According to r2SCAN, hexagonal YAl₂C₂ in P6₃/mmc, #194 has a ρ_calc of 4.30 g/cm³, a crystal binding energy relative to isolated atoms of 5.74 eV per atom and a DOS(E_F) of 0.181 per eV per atom. According to r2SCAN, rhombohedral CaNbN₂ in R3̄m, #166 has a magnetic moment per atom of 0.0 μ_B/atom. According to r2SCAN+rVV10, Zn3ONBr in P3m1 has a formation energy of -0.6 eV per atom. At the r2SCAN+rVV10 level, trigonal NaCrTe₂ in P3̄m1, #164 shows a ρ_calc of 5.30 g/cm³, a decomposition energy ΔE_d (compound minus competing phases) of -52 meV atom⁻¹ and a crystal binding energy relative to isolated atoms of 3.23 eV per atom. At the r2SCAN level, orthorhombic SrCaSi in Pnma, #62 shows a lowest r2SCAN phonon frequency among zone-center optical and cell-doubling modes of 50 1/cm. At the r2SCAN level, cubic Na3Sb in Fm-3m shows a ρ_calc of 3.05 g/cm³, a decomposition energy ΔE_d (compound minus competing phases) of 23 meV atom⁻¹ and a crystal binding energy relative to isolated atoms of 2.00 eV per atom. As measured, Na3Sb (hexagonal, P63/mmc) has a density of 2.67 g/cm³ (calculated density). At the r2SCAN level, IBr2Cl in P21/m shows a principal EFG component V_zz at I of 186.61 10²¹ V/m², a field-gradient asymmetry (V_xx − V_yy)/V_zz at the I nucleus of 0.10 and a ¹²⁷I NQR frequency ν_2 (±3/2 ↔ ±5/2) of 929.3 MHz. At the r2SCAN, of the electrons alone, at long wavelengths level, NaLiRa2F6 in Fm-3m shows an optical birefringence of 0.000 and a RI of 1.583. According to HSE06, orthorhombic Rb₂LiVO₄ in Cmc2₁, #36 has a calculated electronic band gap of 5.6 eV. When it is measured, the optical gap is 3.8 eV (at an unstated temperature, by diffuse reflectance, on a polycrystalline sample). At the r2SCAN+rVV10 level, tetragonal LiCrS₂ in I4₁/amd, #141 shows a largest principal effective mass of holes of 6.87 m_e, a VB1–VB2 splitting at the VBM of 0.11 eV, a minimum energy separation to the next conduction band for states near the CBM of 0.03 eV and a closest approach in energy of the top valence band to the next lower band around the VBM of 0.00 eV. According to r2SCAN, rhombohedral Ca₂MnZnSb₂F₂ in R3m, #160 has a largest site-resolved magnetic moment of 4.12 Bohr magnetons, a saturation magnetisation μ_0M_s of 0.00 T and an energy gain of the FM state over the most stable alternative spin configuration of -141 meV per magnetic atom. At the r2SCAN level, YSi3 in I4/mmm shows an electron velocity at the Fermi level of 5.70 10⁵ m/s.